DFT results

Bi3 Nb12 O36 Y1 (Cm)
functional: r2SCANh
computed band gap with SOC: 3.42 eV
crystal density: 6.06 g/cc
energy relative to competing phases: 17 meV per atom

Ir2 W1 (Immm)
functional: DFT (r2SCAN)
incompressibility: 366 GPa

TiRh8 (I4/mmm)
functional: DFT (r2SCAN)
formation enthalpy: -0.27 eV per atom

La4 O12 Ti3 (R-3)
functional: hybrid DFT (HSE06)
computed E$_{gap}$: 4.56 eV
expt.: band gap = 3.9 eV (powder, diffuse reflectance)

Be1 Fe2 (I4/mcm)
functional: DFT (r2SCAN)
incompressibility: 154 GPa

Ge3 La1 Ni5 (Cmcm)
functional: DFT (PBEsol)
shear modulus G: 51 GPa
Young's modulus E: 138 GPa

ordered In$_{0.875}$Al$_{0.125}$P (F-43m)
functional: G₀W₀@r2SCAN
one-shot GW band gap: 1.75 eV

Co2 Si2 Zr1 (I4/mmm)
functional: DFT (PBEsol)
volume per atom: 13.1 Å³/atom

Ba2 Ni2 Si1 (R-3m)
functional: r2SCAN+rVV10
remark: the magnetic order is undecided
highest magnetic moment on any atom: 0.08 Bohr magnetons
magnetization: 0.08 T
absolute spin polarisation at the Fermi level: 13 %

Cu2 Ge1 Hg1 Se3 Te1 (Cm), neutral vacancy on the Cu sublattice
functional: r2SCAN+rVV10
change in net spin moment caused by a single vacancy: 0.00 Bohr magnetons

La4 Rh3 (110) (I-43d)
functional: DFT (r2SCAN)
E$_{ads}$(H) from r2SCAN: -0.793 eV
CO adsorption energy (r2SCAN): -2.17 eV
E$_{ads}$(H) − E$_{ads}$(CO) (r²SCAN): 1.38 eV

II-Ni$_{4}$Nb$_{2}$O$_{9}$
functional: r2SCAN+rVV10
highest magnetic moment on any atom: 1.60 Bohr magnetons
magnetization: 0.00 T
min(E$_{non}$-FM) − E$_{FM}$: -26 meV per magnetic atom

Cu4 Si1 Sr1 (P-6m2)
functional: DFT (r2SCAN)
formation enthalpy: -0.13 eV per atom

Ca1 Ga4 O7 (31-1) (C2/c)
functional: DFT (r2SCAN)
remark: with the H2O split
ΔE$_{ads}$(H$_{2}$O) at a metal/metalloid cation site: -1.52 eV
E$_{ads}$(H$_{2}$O) − E$_{ads}$(NH$_{3}$) on a metal or metalloid ion: -0.02 eV

Ag1 N1 Y3 (Pm-3m)
functional: DFT (r2SCAN)
incompressibility: 88 GPa

As4 Cd1 Mg1 Sn2 (I-4), Si substitutional on As
functional: the study of a defect (r2SCAN+rVV10, against HSE06's band edges)
ΔE$_{f}$ of the defect at midgap under optimal growth conditions for its formation: 1.59 eV
defect formation energy at mid-gap on the lowest-energy site under the most favorable growth conditions: 1.59 eV